## Ge2As2Te5 (No. 164)
r2SCAN+rVV10 results
a-axis lattice constant: 4.115 angstrom
c lattice constant: 16.88 angstrom
volumetric mass density: 6.261 g cm⁻³
average nearest-neighbor distance ⟨dNN⟩: 2.888 angstrom
shortest As–X distance (X in the first shell): 2.830 angstrom
maximum first-shell As–neighbour separation r_max: 3.016 angstrom
experiment: a = 4.084, c = 17.01 Å (trigonal), density = 6.3 g/cm³ (trigonal, X-ray density)

## Ba2Bi2O7 (C2/m)
DFT (r2SCAN) results
a-axis lattice constant: 7.340 angstrom
b lattice parameter: 11.43 angstrom
c lattice constant: 5.850 angstrom
volumetric mass density: 5.598 g cm⁻³
average nearest-neighbor distance ⟨dNN⟩: 2.111 angstrom
lattice angle β of the conventional cell: 103.4 degrees

## MgCdHg2Se4 (No. 2)
DFT (r2SCAN) results
a-axis lattice constant: 4.623 angstrom
b lattice parameter: 7.057 angstrom
c lattice constant: 13.45 angstrom
volumetric mass density: 6.595 g cm⁻³
average nearest-neighbor distance ⟨dNN⟩: 2.530 angstrom
shortest Hg–X distance (X in the first shell): 2.495 angstrom

## Sn5S2SeTe2 (No. 166), +0.8% equibiaxial strain in (0001)
DFT (r2SCAN) results
a-axis lattice constant: 4.339 angstrom
c lattice constant: 51.93 angstrom
volumetric mass density: 5.837 g cm⁻³
average nearest-neighbor distance ⟨dNN⟩: 3.012 angstrom
shortest Sn–X distance (X in the first shell): 2.945 angstrom
maximum first-shell Sn–neighbour separation r_max: 3.160 angstrom

## Sr3Al2Ge2 (No. 71), -0.75% equibiaxial strain in (100)
DFT (r2SCAN) results
a-axis lattice constant: 4.245 angstrom
b lattice parameter: 4.834 angstrom
c lattice constant: 19.08 angstrom
volumetric mass density: 3.919 g cm⁻³
average nearest-neighbor distance ⟨dNN⟩: 2.892 angstrom
shortest Sr–X distance (X in the first shell): 3.308 angstrom

## Sc2GeAt2 (No. 166), -3% equibiaxial strain in (0001)
r2SCAN+D3(BJ) results
a-axis lattice constant: 3.930 angstrom
c lattice constant: 31.88 angstrom
volumetric mass density: 6.805 g cm⁻³
average nearest-neighbor distance ⟨dNN⟩: 2.841 angstrom
shortest Ge–X distance (X in the first shell): 2.700 angstrom
maximum first-shell Ge–neighbour separation r_max: 2.700 angstrom

## C2H4P4 (No. 9), under 3 GPa pressure
HSE06+D3 results
a-axis lattice constant: 5.902 angstrom
b lattice parameter: 13.60 angstrom
c lattice constant: 6.942 angstrom
volumetric mass density: 1.880 g cm⁻³
average nearest-neighbor distance ⟨dNN⟩: 1.451 angstrom
shortest P–X distance (X in the first shell): 1.413 angstrom

## Rh5Al3 (No. 65), -1% equibiaxial strain in (010)
DFT (r2SCAN) results
a-axis lattice constant: 6.310 angstrom
b lattice parameter: 8.358 angstrom
c lattice constant: 4.053 angstrom
volumetric mass density: 9.252 g cm⁻³
average nearest-neighbor distance ⟨dNN⟩: 2.543 angstrom
shortest Rh–X distance (X in the first shell): 2.477 angstrom

## SrCo2GeP (Fmm2), I4mm order
DFT-PBEsol results
a-axis lattice constant: 5.337 angstrom
b lattice parameter: 5.338 angstrom
c lattice constant: 11.64 angstrom
volumetric mass density: 6.188 g cm⁻³
average nearest-neighbor distance ⟨dNN⟩: 2.394 angstrom

## Ge2S2SeTe (Pm)
r2SCAN+D3(BJ) results
a-axis lattice constant: 6.297 angstrom
b lattice parameter: 3.410 angstrom
c lattice constant: 6.386 angstrom
volumetric mass density: 5.036 g cm⁻³
average nearest-neighbor distance ⟨dNN⟩: 2.458 angstrom
lattice angle β of the conventional cell: 90.07 degrees

## CsKTi2O12I2 (C2), +1.6% biaxial strain in the (001) plane
hybrid DFT (HSE06) results
a-axis lattice constant: 14.11 angstrom
b lattice parameter: 9.092 angstrom
c lattice constant: 5.113 angstrom
volumetric mass density: 3.912 g cm⁻³
average nearest-neighbor distance ⟨dNN⟩: 2.000 angstrom
shortest K–X distance (X in the first shell): 2.931 angstrom

## ZrSnSe2S2 (No. 81), under 3 GPa pressure
DFT (r2SCAN) results
a-axis lattice constant: 5.459 angstrom
c lattice constant: 10.85 angstrom
volumetric mass density: 4.439 g cm⁻³
average nearest-neighbor distance ⟨dNN⟩: 2.453 angstrom
shortest Se–X distance (X in the first shell): 2.527 angstrom
maximum first-shell Se–neighbour separation r_max: 2.528 angstrom

## RuF2I2 (No. 65)
r2SCAN+rVV10 results
a-axis lattice constant: 7.559 angstrom
b lattice parameter: 7.743 angstrom
c lattice constant: 3.925 angstrom
volumetric mass density: 5.679 g cm⁻³
average nearest-neighbor distance ⟨dNN⟩: 2.210 angstrom

## Ti2Pd3NiGe3 (No. 38), +3% equibiaxial strain in (001)
DFT (r2SCAN) results
a-axis lattice constant: 3.817 angstrom
b lattice parameter: 11.63 angstrom
c lattice constant: 6.333 angstrom
volumetric mass density: 8.170 g cm⁻³
average nearest-neighbor distance ⟨dNN⟩: 2.514 angstrom
shortest Ge–X distance (X in the first shell): 2.441 angstrom

## CaNb2O6 (No. 60)
DFT (r2SCAN) results
a-axis lattice constant: 15.02 angstrom
b lattice parameter: 5.783 angstrom
c lattice constant: 5.223 angstrom
volumetric mass density: 4.712 g cm⁻³
average nearest-neighbor distance ⟨dNN⟩: 1.913 angstrom
experiment: a = 14.981, b = 5.749, c = 5.224 Å (powder, X-ray diffraction, on the paper's own axes), density = 4.79 g/cm³ (fersmite, natural mineral, about 6 wt% rare-earth oxides and 2 wt% TiO2)

## CrSiO3 (Pmma), spins parallel
rev-vdW-DF2 results
a-axis lattice constant: 9.242 angstrom
b lattice parameter: 2.903 angstrom
c lattice constant: 4.572 angstrom
volumetric mass density: 3.468 g cm⁻³
average nearest-neighbor distance ⟨dNN⟩: 1.712 angstrom

## Ti8Al4CN3 (No. 164), under uniaxial strain of -3% in the [1-100] direction
DFT (r2SCAN) results
a-axis lattice constant: 2.936 angstrom
c lattice constant: 27.48 angstrom
volumetric mass density: 4.335 g cm⁻³
average nearest-neighbor distance ⟨dNN⟩: 2.247 angstrom
shortest Al–X distance (X in the first shell): 2.819 angstrom
maximum first-shell Al–neighbour separation r_max: 3.015 angstrom

## CsInTlBi (No. 160)
DFT (r2SCAN) results
remark: doubtful
a-axis lattice constant: 5.105 angstrom
c lattice constant: 22.20 angstrom

## BaSrZr2O6 (No. 121)
DFT-PBEsol results
a-axis lattice constant: 5.812 angstrom
c lattice constant: 8.364 angstrom
volumetric mass density: 5.918 g cm⁻³
average nearest-neighbor distance ⟨dNN⟩: 2.209 angstrom

## C4H4O2 (No. 4), under 0.5 GPa pressure
HSE06+D3 results
a-axis lattice constant: 3.761 angstrom
b lattice parameter: 6.987 angstrom
c lattice constant: 7.585 angstrom
volumetric mass density: 1.430 g cm⁻³
average nearest-neighbor distance ⟨dNN⟩: 1.124 angstrom
shortest O–X distance (X in the first shell): 1.009 angstrom
experiment: C4H4O2 (P21): a = 3.942, b = 7.11, c = 7.878 Å (single crystal, 298 K, single-crystal X-ray diffraction, on the paper's own axes)

## Ti4IrNi3 (No. 166), +0.8% equibiaxial strain in (0001)
DFT (r2SCAN) results
a-axis lattice constant: 4.295 angstrom
c lattice constant: 20.78 angstrom
volumetric mass density: 8.400 g cm⁻³
average nearest-neighbor distance ⟨dNN⟩: 2.559 angstrom
shortest Ir–X distance (X in the first shell): 2.659 angstrom
maximum first-shell Ir–neighbour separation r_max: 2.946 angstrom

## CuSbAs2 (No. 122)
DFT (r2SCAN) results
a-axis lattice constant: 5.770 angstrom
c lattice constant: 11.63 angstrom
volumetric mass density: 5.750 g cm⁻³
average nearest-neighbor distance ⟨dNN⟩: 2.441 angstrom
shortest Sb–X distance (X in the first shell): 2.659 angstrom
maximum first-shell Sb–neighbour separation r_max: 2.659 angstrom

## NaAu3ZrTe4 (No. 111)
hybrid DFT (HSE06) results
a-axis lattice constant: 6.239 angstrom
c lattice constant: 7.106 angstrom
volumetric mass density: 7.297 g cm⁻³
average nearest-neighbor distance ⟨dNN⟩: 2.793 angstrom
shortest Zr–X distance (X in the first shell): 2.816 angstrom
maximum first-shell Zr–neighbour separation r_max: 3.120 angstrom

## α-B2O3 (No. 152), starting from the P3121 structure
DFT-PBEsol results
a-axis lattice constant: 4.351 angstrom
c lattice constant: 8.340 angstrom
volumetric mass density: 2.536 g cm⁻³
average nearest-neighbor distance ⟨dNN⟩: 1.372 angstrom
minimum nearest-neighbour distance for B: 1.369 angstrom
experiment: a = 4.336, c = 8.34 Å, density = 2.56 g/cm³ (B2O3-I (hexagonal))

## AgScInAl (No. 47), under uniaxial strain of -0.75% in the [010] direction
DFT (r2SCAN) results
a-axis lattice constant: 4.218 angstrom
b lattice parameter: 4.261 angstrom
c lattice constant: 4.294 angstrom
volumetric mass density: 6.339 g cm⁻³
average nearest-neighbor distance ⟨dNN⟩: 2.998 angstrom
shortest Ag–X distance (X in the first shell): 2.998 angstrom

## TiFe2In (No. 123), UUDD spin arrangement
DFT-PBEsol results
a-axis lattice constant: 3.006 angstrom
c lattice constant: 5.991 angstrom
volumetric mass density: 8.419 g cm⁻³
average nearest-neighbor distance ⟨dNN⟩: 2.553 angstrom

## CaCuFeGe2 (No. 119)
DFT-PBEsol results
remark: not the ground state
a-axis lattice constant: 4.055 angstrom
c lattice constant: 10.24 angstrom
volumetric mass density: 6.012 g cm⁻³
average nearest-neighbor distance ⟨dNN⟩: 2.543 angstrom

## Ca3MgMo4O16 (No. 5)
DFT (r2SCAN) results
a-axis lattice constant: 10.07 angstrom
b lattice parameter: 11.51 angstrom
c lattice constant: 6.998 angstrom
volumetric mass density: 4.401 g cm⁻³
average nearest-neighbor distance ⟨dNN⟩: 1.885 angstrom
lattice angle β of the conventional cell: 133.1 degrees

## ScAgSe2 (No. 166)
DFT (r2SCAN) results
a-axis lattice constant: 3.930 angstrom
c lattice constant: 19.75 angstrom
volumetric mass density: 5.859 g cm⁻³
average nearest-neighbor distance ⟨dNN⟩: 2.767 angstrom
experiment: ScAgSe2 (orthorhombic, AgErSe2 type, P212121): density = 5.33 g/cm³ (X-ray density)

## AgNi8In3 (No. 160), under 5 GPa pressure
DFT (r2SCAN) results
a-axis lattice constant: 4.790 angstrom
c lattice constant: 23.46 angstrom
volumetric mass density: 9.854 g cm⁻³
average nearest-neighbor distance ⟨dNN⟩: 2.511 angstrom
shortest Ag–X distance (X in the first shell): 2.782 angstrom
maximum first-shell Ag–neighbour separation r_max: 2.890 angstrom

## CuAgC4N6 (Amm2), -1% biaxial strain in the (001) plane
DFT (r2SCAN) results
a-axis lattice constant: 31.55 angstrom
b lattice parameter: 3.455 angstrom
c lattice constant: 6.026 angstrom
volumetric mass density: 3.068 g cm⁻³
average nearest-neighbor distance ⟨dNN⟩: 1.314 angstrom
shortest Ag–X distance (X in the first shell): 2.043 angstrom

## Tl2AgSb (No. 38), under 0.5 GPa pressure
DFT (r2SCAN) results
a-axis lattice constant: 4.757 angstrom
b lattice parameter: 5.931 angstrom
c lattice constant: 8.143 angstrom
volumetric mass density: 9.228 g cm⁻³
average nearest-neighbor distance ⟨dNN⟩: 2.883 angstrom
shortest Sb–X distance (X in the first shell): 2.752 angstrom